Simulation summary

## Zn4As2S (P3m1)
GGA-PBEsol results
electronic density of states near the Fermi level (within about 0.2 eV): 0.096 states/eV per atom

## NaMgAs (P4/nmm)
r2SCAN meta-GGA results
static relative permittivity: 16

## LiMgH2 (P4/mmm), on the lattice of LiZnH2
LAK results
electronic density of states near the Fermi level (within about 0.2 eV): 0.189 states/eV per atom
average band velocity magnitude at EF: 6.818 10⁵ m/s

## Ti3Pt2CuAl6 (Imm2), +2% biaxial strain in the (010) plane
PET-OMAD-S (machine-learned potential) results
strain energy per atom: 6.791 meV/atom
mean in-plane stress σ∥ (positive = tensile): 3.596 GPa

## ordered Ga0.75Al0.25N (Pm)
MACE-MPA-0 (machine-learned potential) results
volume per atom: 11 Å³/atom

## MgZnO2 (Ima2)
vdW-DF-C09 results
CBM effective mass: 0.25 m_e

## ordered ZnHf0.5Ti0.5O3 (C2/m)
GGA-PBE results
ΔHf: -2.5 eV atom⁻¹

## ZnAs (Pbca)
PET-OMat-S (machine-learned potential) results
volume per atom: 20 Å³/atom
observed: volume 19.49 Å³/atom (300 K, diffraction)